1. BaLaFeTiO₆ [I4̄]: GGA-PBEsol (remark: not the ground state) largest on-site spin moment 3.915 μ_B, median ħω of optical transitions 5.227 eV
2. FeTeCl₇ [P1]: TPSSh largest on-site spin moment 3.866 μ_B
3. Sr2LuFeO6 [Fm-3m], -1% biaxial strain in the (001) plane: r²SCAN (remark: not the ground state) largest on-site spin moment 2.550 μ_B, strain energy 3.118 meV/atom, average in-plane normal stress (+ tensile, − compressive) -3.667 GPa
4. MnSeO₄ [Cmcm]: GGA-PBEsol largest on-site spin moment 4.428 μ_B; vs experiment: ordered moment = 4.76 μB (α, NiSO4 type, for Mn, 5 K, neutron diffraction)
5. gamma-Ni₂SiO₄, uniaxial strain ε = -1% along [111]: WC largest on-site spin moment 1.560 μ_B; vs experiment: Ni2SiO4 (Pnma): ordered moment = 2.08 μB (for Ni, the larger of two sites' moments, at 2 K, by neutron diffraction, on a powder)
6. Mn6SiC2F6 [P-31m]: HSE largest on-site spin moment 4.182 μ_B
7. CuCoCl3I [P1]: HSE largest on-site spin moment 2.594 μ_B
8. α-O [C2/m], P = 4.5 GPa: HISS largest on-site spin moment 0.660 μ_B
9. Ag₂FeV₃O₁₀ [Pm]: r²SCAN largest on-site spin moment 3.970 μ_B
10. MgMnSe₂ [P4̄m2], P = 6 GPa: GGA-PBEsol largest on-site spin moment 4.210 μ_B, E_MAE (easy axis > 0) 0.037 meV/atom, Ku 0.261 MJ/m³, μ_orb of the most magnetic element 0.013 μ_B
11. Ca2RuO4 [Cmce], at 8 GPa: HSE largest on-site spin moment 1.504 μ_B; vs experiment: Ca2RuO4 (S-Pbca (insulating)) at ambient pressure: ordered moment = 1.3 μB (for Ru, neutron powder diffraction)
12. RbMgCrCl6 [P312], spins alternating (10-10) planes: GGA-PBEsol largest on-site spin moment 2.822 μ_B, energy difference ΔE relative to the ferromagnetically initialised solution 0.02 meV per Cr atom
13. MnCo₂B₄ [Immm], parallel spins: HSE largest on-site spin moment 2.771 μ_B
14. Li₂NiO₂ [P3̄m1], parallel spins: PBEsol+SOC largest on-site spin moment 1.497 μ_B, largest orbital moment magnitude on any atom 0.135 μ_B
15. CrRuIrGa [R3m], [11̄00] axis strained by +2%, remaining dimensions unchanged: GGA-PBEsol largest on-site spin moment 2.196 μ_B, strain energy 7.103 meV/atom, uniaxial stress (tension positive) 8.327 GPa
16. W₂VS₄Se₂ [P3m1], spin-polarized, FM: SCAN+rVV10 largest on-site spin moment 1.087 μ_B
17. HfV₂Se₆ [C2/m]: HSE largest on-site spin moment 1.642 μ_B
18. Mn3FeGe2F12 [C2]: SCAN+rVV10 largest on-site spin moment 4.599 μ_B
19. LuCoGaO4 [Cm]: GGA-PBEsol largest on-site spin moment 2.314 μ_B
20. Cr2O3 [Immm], spins up-up-down: r²SCAN largest on-site spin moment 2.400 μ_B, E − E(FM start) -28.83 meV per Cr atom; vs experiment: Cr2O3 (R-3c): ordered moment = 2.76 μB (for Cr, extrapolated to 0 K)
21. C₄H₁₆Cl₄FeN₂ [P2₁/c], P = 1 GPa: HSE06+D3(BJ) largest on-site spin moment 3.592 μ_B
22. KNdSe₂ [R3̄m]: HSE largest on-site spin moment 2.862 μ_B
23. BaTi₂AlO₆ [Cm], uniaxial strain ε = +1% along [001]: r²SCAN largest on-site spin moment 0.769 μ_B, strain energy 0.969 meV/atom, uniaxial stress (tension positive) 3.053 GPa
24. MoSbF₆ [P3]: HSE (remark: not the ground state) largest on-site spin moment 2.633 μ_B
25. CsOsF₆ [R3̄m], uniaxial strain ε = -0.5% along [11̄00]: r2SCAN+SOC largest on-site spin moment 2.219 μ_B, largest orbital moment magnitude on any atom 0.105 μ_B
26. DyRbSe₂ [R3̄m]: PBEsol+U+SOC largest on-site spin moment 4.852 μ_B, largest orbital moment magnitude on any atom 1.110 μ_B
27. Ca2MnSbO6 [C2/m], +3.6% shear strain between [001] and [010]: GGA-PBEsol (remark: not the ground state) largest on-site spin moment 3.245 μ_B, strain energy 3.864 meV/atom, shear stress component 2.927 GPa
28. HfZrMn₄ [F4̄3m], ↑↑↓↓ spin order: WC (remark: doubtful) largest on-site spin moment 0.524 μ_B
29. YCuF₆ [R3̄m]: BLYP largest on-site spin moment 0.044 μ_B
30. In₂MnZnF₆ [Fm3̄m]: HSE largest on-site spin moment 4.449 μ_B
31. CrRh₂Ge [I4/mmm]: HSE largest on-site spin moment 3.187 μ_B
32. CdMnS₂ [Cm]: HSE largest on-site spin moment 4.408 μ_B